Simulation summary

Calculations on MnHgCl2 (C2/m, #12) with HSE06 (remark: doubtful: it relaxed to a cell whose proportions differ from the given one's by over 8%) yield an energy of formation of -1.19 eV per atom. With r2SCAN+SOC, we obtain for SrPdAu4 (P-6m2, #187) an energy of formation of -0.54 eV per atom. Calculations on Zn3Al (I4/mmm, #139) with HSE06 yield an energy of formation of 0.04 eV per atom. With HSE06, we obtain for Au3AgZn2 (P4/mmm, #123) (remark: doubtful: it relaxed to a cell whose proportions differ from the given one's by over 8%) an energy of formation of -0.20 eV per atom. Calculations on Hg2Mn2S3Te (Pm, #6) with MACE-MPA-0 (machine-learned potential) yield an energy of formation of -0.20 eV per atom. Calculations on alpha-ThSi2-type SrSi2 with r2SCAN yield an energy of formation of -0.42 eV per atom. In the lab, SrSi2 (I41/amd) shows a formation enthalpy of -120.9 kJ/mol, or -0.4177 eV/atom (298 K, Knudsen effusion mass spectrometry and weight loss). With optB88-vdW, we obtain for V3Ru (Immm) an energy of formation of -0.30 eV per atom. With LDA, we obtain for LiZn2AlO4 (I-42m) an energy of formation of -2.34 eV per atom. With optB88-vdW, we obtain for InCuHfSe3 (Cmcm, #63) an energy of formation of -0.88 eV per atom. With r2SCAN+rVV10, we obtain for Lu2CrO6 (I-42m, #121) an energy of formation of -3.02 eV per atom. With PBEsol, we obtain for Sc2IrSn (P4/mmm) an energy of formation of -0.81 eV per atom. Calculations on CrP (Cmcm, #63) with PET-OMat-S (machine-learned potential) yield an energy of formation of -0.32 eV per atom. Experimentally, CrP (Pnma) has a formation enthalpy of -124.2 kJ/mol, or -0.6434 eV/atom (298.15 K, chemical vapour transport equilibria). Calculations on Zn4SSeTe2 (R3m, #160) with MACE-MPA-0 (machine-learned potential) yield an energy of formation of -0.58 eV per atom. With WC, we obtain for ordered Hf0.5Zr0.5Cu (P4mm, #99) an energy of formation of -0.16 eV per atom. With r2SCAN, we obtain for Sc2HfN2 (R-3m, #166) an energy of formation of -1.68 eV per atom. With MACE-MPA-0 (machine-learned potential), we obtain for Sr3Ti2SnO9 (P-3m1, #164) an energy of formation of -2.98 eV per atom. Calculations on V5Ir (Cmmm, #65) with vdW-DF2 (remark: doubtful: it includes the strain energy of another functional's geometry) yield an energy of formation of -0.25 eV per atom. Calculations on Tl2Ga3P3S3 (Pm) with PET-OMAD-S+D3(BJ) (machine-learned potential) yield an energy of formation of -0.28 eV per atom. With r2SCAN, we obtain for In6PSb4As (C2, #5) an energy of formation of -0.27 eV per atom. With PBEsol, we obtain for MgHg3SeTe3 (R3m, #160) an energy of formation of -0.37 eV per atom. Calculations on ScInN (R-3m) with PBEsol yield an energy of formation of -0.98 eV per atom. Calculations on Sc2In2AlN5 (C2/m) with GAM (remark: doubtful: it includes the strain energy of another functional's geometry) yield an energy of formation of -0.21 eV per atom. With GAM, we obtain for Cd2HgZnTe4 (P-4m2) an energy of formation of -0.28 eV per atom. Calculations on CdSiF6 (R-3) with RPA@r2SCAN yield an energy of formation of -3.00 eV per atom.